Calculated properties

Co3Ag3Sn2 [R3m]; MACE-MPA-0 (machine-learned potential) (remark: without LO-TO splitting); highest Γ-point phonon frequency 200 1/cm
CdI2-type HfSe₂, -1.5% isotropic strain within the (0001) plane; CHGNet 0.3.0+D3(BJ) (machine-learned potential) (remark: without LO-TO splitting); highest Γ-point phonon frequency 207 1/cm
HfSiO₄ [Cmmm, No. 65], uniaxial strain ∥ [001]: +1.5%, transverse dimensions constant; PBE (remark: without LO-TO splitting); highest Γ-point phonon frequency 817 1/cm [observed: unstrained HfSiO4 (I41/amd): highest zone-centre phonon 1022 cm⁻¹ (powder, Raman spectroscopy)]
Ta₄Ti₃C₇ [Cm, No. 8]; SevenNet-0 (machine-learned potential) (remark: without LO-TO splitting); highest Γ-point phonon frequency 601 1/cm
GeTiO₃ [Pm-3m, No. 221]; WC (remark: without LO-TO splitting); highest Γ-point phonon frequency 581 1/cm
diamond (C), +1.5% isotropic strain within the (001) plane; GFN1-xTB (tight binding) (remark: without LO-TO splitting); highest Γ-point phonon frequency 1295 1/cm [observed: unstrained C (diamond, Fd-3m): highest zone-centre phonon 1332 cm⁻¹ (single crystal, T2g, Raman)]
TaNb₃N₄ [Pmm2, No. 25]; MACE-MPA-0 (machine-learned potential) (remark: without LO-TO splitting); highest Γ-point phonon frequency 516 1/cm
SiGe [P-6m2, No. 187], -1.5% isotropic strain within the (10-10) plane; PET-OMat-S (machine-learned potential) (remark: without LO-TO splitting); highest Γ-point phonon frequency 465 1/cm [observed: Si0.5Ge0.5 (diamond-type random alloy, Fd-3m): highest zone-centre phonon 490 cm⁻¹ (film, 300 K, Raman scattering)]